## hexagonal molybdenum telluride (MoTe2) (P63mc)
rVV10 results
formation energy from the elements: -0.17 eV/atom
measured: MoTe2 (P21/m): formation enthalpy = -84 kJ/mol, or -0.2902 eV/atom (powder, 298.15 K, quoted from O'Hare and Hope)

## hexagonal MoSnS2Se2 (P-6m2)
RPA@r²SCAN results
formation energy from the elements: -0.39 eV/atom

## tetragonal copper cobalt bromide (Cu2CoBr4) (I-42m)
BEEF-vdW results
formation energy from the elements: -0.49 eV/atom

## tetragonal tungsten iron scandium nitride (WFe2ScN) (P4/mmm)
TM results
formation energy from the elements: -0.10 eV/atom

## orthorhombic Cu3NbS2Te2 (Cmm2)
DFT-PBEsol results
formation energy from the elements: -0.44 eV/atom

## trigonal nickel aluminum germanide (Ni2Al2Ge) (P-3m1)
RPA@PBEsol results
remark: doubtful: it includes the strain energy of another functional's geometry
formation energy from the elements: -0.44 eV/atom

## CuPtAl2 (Pmmm)
r²SCAN+SOC results
formation energy from the elements: -0.61 eV/atom

## In4Al3P4Sb3 (R3m)
DFT-PBEsol results
formation energy from the elements: -0.18 eV/atom